Simulation summary

Pb3CdTe4 in Pmmm, (001)-plane biaxial strain: +2%; HISS+SOC; strain energy E_s 6.587 meV atom⁻¹; mean biaxial stress (tension positive) 1.593 GPa
TiZn2Sb in I-4m2, cell parameters taken from ZrZn2Sb; r²SCAN; electronic DOS in a window of about ±0.2 eV centered on the Fermi energy 0.509 states/eV per atom; average Fermi velocity 3.871 10⁵ m/s; direction-averaged Drude plasma frequency 3.625 eV; basal-plane Drude plasma energy ħω_p 3.921 eV; ħω_p,c 2.943 eV; direction-averaged ρλ 17.12 10⁻¹⁶ Ω m²
LaTi2Mn3 in P4/mmm; r2SCAN+SOC (remark: doubtful); electronic DOS in a window of about ±0.2 eV centered on the Fermi energy 0.884 states/eV per atom; maximum spin magnetic moment on a single atom 3.236 μB; maximum absolute site-resolved orbital moment m_orb 0.009 μB
Re4S4Te3Se in R3m, (0001)-plane biaxial strain: +1%; r²SCAN (remark: without LO-TO splitting); highest-frequency Γ mode without LO–TO splitting 456 cm^-1
L21 NbFe2Al, (110)-plane biaxial strain: -2%; vdW-DF; strain energy E_s 14.67 meV atom⁻¹; mean biaxial stress (tension positive) -8.956 GPa
BaCu2Si in P63/mmc; r²SCAN; phonon resistivity ρ_ph perpendicular to c at T = 300 K 17.89 μΩ-cm; phonon-induced electrical resistivity in the c direction at 300 K 60.11 μΩ-cm; λ 0.409; electronic mean free path at T = 300 K 9.227 nm
PtIn2 in I4/mcm, cell parameters taken from RhIn2; optB88-vdW (remark: doubtful); electronic DOS in a window of about ±0.2 eV centered on the Fermi energy 0.482 states/eV per atom
TaNb2Au3 in P4/mmm; SG4; formation energy from the elements -0.13 eV atom⁻¹
Cd3Zn4Se7 in R3m; AK13; direction-averaged hole mass m_h (harmonic mean) 0.563 m_e
Pb3SnS4 in C2/m; SevenNet-l3i5 (machine-learned potential) (remark: without LO-TO splitting); highest-frequency Γ mode without LO–TO splitting 234 cm^-1
Mo4ZnAlC2 in P-6m2; r²SCAN; formation energy from the elements -0.12 eV atom⁻¹
In4GaAs4Sb in I-4m2, (001) biaxial strain, ε_∥ = +1.5%, ε_⊥ = 0; PET-OMAD-S (machine-learned potential) (remark: without LO-TO splitting); highest-frequency Γ mode without LO–TO splitting 223 cm^-1
Ge2Si in Imm2, under uniaxial strain of -4.5% in the [001] direction, other dimensions fixed; GGA-PBEsol; strain energy E_s 18.48 meV atom⁻¹; stress along the uniaxial loading direction (positive for tension) -6.087 GPa
Sr2LaTaSe6 in R-3; GGA-PBEsol; formation energy from the elements -1.45 eV atom⁻¹
K2MgC2O6 in R-3m; DD-RSH-CAM; calculated E_g^dir 9.389 eV
GaAlTe2 in P-6m2; vdW-DF2; formation energy from the elements -0.47 eV atom⁻¹
RbTlSe in R3m; r2SCAN+D3(BJ)-ATM; static relative permittivity 9.3
RhPb2 in I4/mcm; HSE06 (remark: without LO-TO splitting); highest-frequency Γ mode without LO–TO splitting 179 cm^-1
ZnAlBS4 in I-4; HSE06; formation energy from the elements -0.85 eV atom⁻¹
SrRu2SiAs in I4mm; MS1; calculated band gap E_g 0.00 eV
Y2BiSbTe6 in Pm; SevenNet-0 (machine-learned potential); incompressibility 37 GPa
CsLaSe2 in R-3m; GGA-PBEsol; static relative permittivity 12.9
Sr2MnO3 in Immm; r²SCAN; density 5.229 g/cc; avg. NN distance r_NN 2.140 Å; a-axis length 3.576 Å; b-axis length 3.894 Å; c 12.69 Å; mean Mn-site bond distance (CN = 4) 1.953 Å
CdZn3GeO6 in R3m, cell parameters taken from CdZn3SnO6; GGA-PBEsol (remark: without LO-TO splitting); highest-frequency Γ mode without LO–TO splitting 530 cm^-1
La2AlInO6 in P21/c; r2SCAN+rVV10; CBM effective mass 0.64 m_e
Ca2Li3 in P-3m1; HISS (remark: without LO-TO splitting); highest-frequency Γ mode without LO–TO splitting 383 cm^-1
Ti6InSn in P-6m2; LDA (remark: without LO-TO splitting); highest-frequency Γ mode without LO–TO splitting 273 cm^-1
MgZnO2 in R3m, under an applied pressure of 5 GPa; LAK; calculated E_g^dir 2.470 eV [experimental value: MgZnO2 (alloy, P63mc): band gap = 4.5 eV (film)]
FrTl2NbSeS3 in Cm; PET-MAD-S 1.6 (machine-learned potential); atomic volume 34.0 Å^3/atom
La3RuZn2 in P4/mmm, -2.4% biaxial strain in the (001) plane; HISS; calculated band gap E_g 0.00 eV
stibnite (antimony trisulfide) in Pnma; SCAN+rVV10; formation energy from the elements -0.33 eV atom⁻¹ [experimental value: formation enthalpy = -34.656 kcal/mol (antimonite, 298 K)]
Mg5ZnS2Te4 in P3m1; GGA-PBEsol; lowest zone-center optical phonon frequency (negative if imaginary) 21.94 cm^-1; mean electronic dielectric constant ε_∞ 5.707; direction-averaged n(0) 2.389